With DFT-PBEsol, we obtain for the (010) surface of Zr2GaSb [Amm2] (5.8 Å film) a mean nearest-neighbor separation of 2.752 Å, a distance between the top and bottom atomic planes of the slab of 4.264 Å and a shortest nearest-neighbor distance of 2.705 Å.

Calculations on an aluminum substitutional on zinc in orthorhombic ZnCdPdTi [Pmm2, no. 25] (dopant: Al, 25%) with DFT-PBE yield a N(E) within ~0.4 eV of EF of 0.726 states/eV per atom.

With DFT-PBE, we obtain for a (010)-oriented film of TiSi (ca. 13 Å thick, outermost titanium exchanged for hafnium) a mean nearest-neighbor separation of 2.639 Å, an out-of-plane distance between the outermost atoms of 11.09 Å and a substituent–host NN distance in the slab of 2.648 Å.

Calculations on tetragonal NbSb2O3 [P4/mmm, no. 123] with DFT-PBEsol yield a cell volume per atom of 15.1 A^3/atom.

When Nb (Im-3m) is measured, the volume is 18.56 Å³/atom (diffraction). With DFT (LDA), we obtain for Nb a cell volume per atom of 17.1 A^3/atom.

In the lab, Si3N4 (amorphous) shows a band gap of 5.0 eV (approximate value). With GLLB-SC, we obtain for willemite-II Si3N4 [I-43d, no. 220] a calculated widest band gap in the vicinity of the Fermi level of 6.920 eV and a calculated gap between the highest occupied and lowest unoccupied levels of 6.920 eV.

With DFT-PBE, we obtain for the orthorhombic In3Lu2N5(001) surface [Immm, no. 71] (film 8.3 angstroms in thickness) an electron work function of 4.66 eV.

Calculations on a 2D sheet of monoclinic ZrSSe [C2/m, no. 12] (2 monolayers) with PBE+D3(BJ) yield a cleavage energy Ecl of 0.44 J/m².

Calculations on a silicon substitutional on gallium in trigonal AlGaInAs3 [P3m1, no. 156] (1 of 4 replaced) with DFT-r2SCAN (remark: doubtful) yield a calculated widest band gap in the vicinity of the Fermi level of 0.217 eV.

Calculations on the tetragonal Al2AgCo(110) surface [P4/mmm, no. 123] (film 4.0 angstroms in thickness) with DFT-PBEsol yield an electron work function of 4.58 eV.

Calculations on a 2D sheet of rhombohedral Sb2Se2Te [R3m, no. 160] (1 layer thick) with DFT-PBE (remark: doubtful) yield an E_vac − E_CBM of 4.74 eV.

Calculations on the cubic RbF(001) surface [Fm-3m, no. 225] (film 8.2 angstroms in thickness) with HSE06@PBE yield an ionization energy of 7.45 eV.

With DFT-r2SCAN, we obtain for the monoclinic ordered Hf0.5Ti0.5O2(100) surface [C2/m, no. 12] (film 12.1 angstroms in thickness) (remark: doubtful: it includes the strain energy of another functional's geometry) an E_surf of 1.00 J/m².

Calculations on WMoS2Te2 [Cm] with PET-OMAD-S+D3(BJ) (machine-learned potential) yield a modulus of rigidity (Hill average) of 38.89 GPa, a polycrystalline Young's modulus (Hill) of 97.52 GPa and a νH of 0.254.

Calculations on rhombohedral Si18C17N [R3m, no. 160] with optB88-vdW yield a calculated widest band gap in the vicinity of the Fermi level of 2.721 eV and a calculated gap between the highest occupied and lowest unoccupied levels of 0.000 eV.

Calculations on a sheet of BiSbSeTe2 [R3m] (1 layer) with PBE+D3(BJ) yield a directionally averaged hole effective mass (harmonic mean) of 0.490 m_e.

With DFT-PBE, we obtain for the rhombohedral ordered Zr0.5Ti0.5Ge(11-20) surface [R-3m, no. 166] (film 3.8 angstroms in thickness) an electron work function of 4.31 eV.

With DFT-PBE, we obtain for the rhombohedral ReW4(0001) surface [R-3m, no. 166] (film 13.6 angstroms in thickness) an electron work function of 3.99 eV.

With DFT-PBE, we obtain for the tetragonal AlV(110) surface [P4/mmm, no. 123] (film 3.8 angstroms in thickness) an E_surf of 1.76 J/m².

With DFT-PBE, we obtain for a neutral native fluorine interstitial in fluorite CdF2 [Fm-3m, no. 225] (24-atom supercell) a largest atomic shift in the host crystal of 0.097 Å.

Calculations on a (001)-oriented film of NbWSi4 (ca. 12 Å thick, outermost silicon exchanged for arsenic) with SCAN yield an electron work function of 4.83 eV.

With r2SCAN+rVV10, we obtain for the orthorhombic AgW2(001) surface [Fmmm, no. 69] (film 6.9 angstroms in thickness) an E_surf of 4.38 J/m².

Calculations on a neutral sulfur antisite on the tin site (site 2 of 2) in trigonal PtSn2SSe5 [P3m1, no. 156] (36-atom supercell) with rev-vdW-DF2 yield a mean outward relaxation of the nearest neighbours around the defect of -0.085 Å and a largest atomic shift in the host crystal of 0.111 Å.

Calculations on the orthorhombic Cd3Se2Te(110) surface [Cmc2_1, no. 36] (film 13.0 angstroms in thickness) with DFT-PBEsol yield an ionization energy of 5.58 eV.

With PET-OMat-S (machine-learned potential), we obtain for trigonal Sn3Si5Ge4 [P31m, no. 157] a formation energy from the elements of 0.12 eV per atom.

With DFT-r2SCAN, we obtain for a sulfur substitutional on oxygen in orthorhombic CsO [Immm, no. 71] (1 of 16 replaced) a ΔE_sub of -0.02 eV.

With PBE+D3(BJ), we obtain for a sheet of Ga2SeS [P63mc] (1 layer) a mean nearest-neighbor separation of 2.420 Å, an out-of-plane distance between the outermost atoms of 4.750 Å and an a-axis length of 3.692 Å.

In the lab, PdSe2 (Pbca) shows an electron affinity of 4.35 eV (nanostructure, 10.5 nm thick nanosheet). Calculations on the cubic PdSe2(010) surface [Pa-3, no. 205] (film 6.4 angstroms in thickness) with DFT-r2SCAN yield an E_vac − E_CBM of 5.22 eV.

As measured, GaSe (P-6m2) has an ionisation energy of 5.4 eV (ultraviolet photoemission in ultrahigh vacuum). With PBE+D3(BJ), we obtain for a 2D sheet of delta-GaSe [P6_3mc, no. 186] (1 layer thick) an ionization energy of 5.86 eV.

Calculations on a neutral Ga-on-Zn antisite in ZnInGaO4 [R3m] (28-atom cell) with DFT-PBEsol yield a mean outward relaxation of the nearest neighbours around the defect of -0.094 Å and a largest atomic shift in the host crystal of 0.098 Å.

With DFT-PBEsol, we obtain for an oxygen substitutional on nitrogen (site 3 of 6) in trigonal AlGa5N6 [P3m1, no. 156] (dopant: O, 5.56%) an a-axis length of 3.180 Å, a lattice constant c of 15.56 Å, a ⟨dNN⟩ (dopant site, 4-fold coordination) of 2.022 Å and a per-atom volume change ΔV/V0 of 1.272 %.

With DFT-PBEsol, we obtain for a 2D sheet of Co3ZnBr8 a net magnetization of 0.75 μB per atom.